DFT results

1. alpha-quartz silicon(IV) oxide, (0001) in-plane biaxial strain of -1.2%: GGA-PBEsol strain perpendicular to the (0001) plane 0.211 %
2. CaI2 (calcium diiodide) (Pnnm, orthorhombic): PBE0 calculated lowest direct bandgap 5.271 eV
3. Cs3CuF5 (P4/mbm, tetragonal): GGA-PBEsol net magnetic moment μ 0.1 μB/atom
4. RhGe (rhodium monogermanide) (Pm-3m, cubic): PET-OMat-S (machine-learned potential) volume 15 Å³ per atom [measured: RhGe (Pnma): volume 15.01 Å³/atom (diffraction)]
5. K4Mn2Pt7 (C2/m, monoclinic): GGA-PBE net magnetic moment μ 0.0 μB/atom
6. CuAu-ordered Ga0.5Al0.5N (P-4m2, tetragonal): PET-OMat-S+D3(BJ) (machine-learned potential) heat of formation -1.1 eV atom⁻¹
7. TaTiW2 (F-43m): SevenNet-0 (machine-learned potential) heat of formation -0.2 eV atom⁻¹
8. TiNiCuGa (P4mm, tetragonal): MACE-MPA-0 (machine-learned potential) heat of formation -0.3 eV atom⁻¹
9. ordered Sn3Sb0.5As1.5 (R-3m, rhombohedral): PBE+D3(BJ) (remark: doubtful: the k-mesh, or the interpolation on it, may be too coarse) DOS near EF (about ±0.2 eV) 0.275 states/eV per atom
10. CsBiF6 (caesium hexafluorobismuthate) (R-3, rhombohedral): PBE+D3(BJ) relative permittivity εr (electronic contribution, averaged over directions) 2.533, direction-averaged n(0) 1.592, signed birefringence (nε − nω) 0.005
11. MnNiBr4 (P4/nbm, tetragonal): GGA-PBEsol volume 23 Å³ per atom
12. Cu2InAlO4 (Imm2), -1% biaxial strain in the (100) plane: GGA-PBE largest Al–ligand distance in the first coordination shell 2.008 Å, strain perpendicular to the (100) plane 0.868 %
13. WMo5N6 (C2/m), +3% uniaxial strain along [001]: GGA-PBEsol DOS near EF (about ±0.4 eV) 0.495 states/eV per atom, strain energy Es 18.48 meV per atom, σ (uniaxial, tension positive) 20.13 GPa
14. YV3O6 (R3): GGA-PBE calculated band gap 0.0 eV
15. ordered ZrS1.5Te0.5 (P3m1, trigonal): PBE+D3(BJ) cell length a 3.595 Å, length of lattice vector c 12.52 Å, calculated density 4.817 g/cm³, average nearest-neighbor distance 2.625 Å, min. S–1NN distance 2.517 Å, largest S–ligand distance in the first coordination shell 2.596 Å
16. Pb2HgSe3 (P-3m1, trigonal): PET-MAD-S 1.6 (machine-learned potential) (remark: doubtful: the cell is unstable against strain in DFT) elastic stiffness coefficient c11 56.25 GPa, elastic stiffness coefficient c12 62.05 GPa, elastic stiffness coefficient c13 41.22 GPa, elastic stiffness coefficient c33 73.59 GPa, elastic stiffness coefficient c44 -7.78 GPa
17. In2MnPbTe4 (I-42m, tetragonal): LAK (remark: doubtful: it includes the strain energy of another functional's geometry) heat of formation -0.2 eV atom⁻¹
18. SnSrTi2O6 (P4/mmm, tetragonal): MACE-MPA-0 (machine-learned potential) isotropic shear modulus μ (Hill approximation) 91.85 GPa, Hill-averaged Young's modulus 235.4 GPa, elastic stiffness coefficient c11 303.9 GPa, elastic stiffness coefficient c12 113.7 GPa, elastic stiffness coefficient c13 115.3 GPa, elastic stiffness coefficient c33 317.9 GPa
19. BaNiGaF7 (C2/c, monoclinic): PBE+U heat of formation -3.1 eV atom⁻¹
20. Mg2AlVO6 (Cc, monoclinic): GGA-PBE (remark: doubtful) average electron effective mass 7.78 m₀
21. MoN (molybdenum mononitride) (P6_3/mmc, hexagonal), +1.6% biaxial strain parallel to (0001), zero out-of-plane strain: GGA-PBE DOS near EF (about ±0.2 eV) 0.417 states/eV per atom, strain energy Es 11.90 meV per atom, average in-plane normal stress (+ tensile, − compressive) 11.80 GPa
22. HfZrTiN3 (P3m1): SevenNet-l3i5 (machine-learned potential) elastic stiffness coefficient c44 149.2 GPa, Hill-averaged Poisson ratio 0.291, longitudinal sound velocity vl (polycrystalline) 6.889 km/s, transverse elastic wave velocity in the polycrystal 3.738 km/s, elastic Debye temperature θD 554.4 K
23. InSbSTe2, sheet: MACE-MPA-0 (machine-learned potential) (remark: without LO-TO splitting) highest-frequency Γ mode without LO–TO splitting 208 1/cm
24. beta-copper monochloride, (0001) in-plane biaxial strain of -0.5%: GGA-PBE strain energy Es 0.285 meV per atom, average in-plane normal stress (+ tensile, − compressive) -0.303 GPa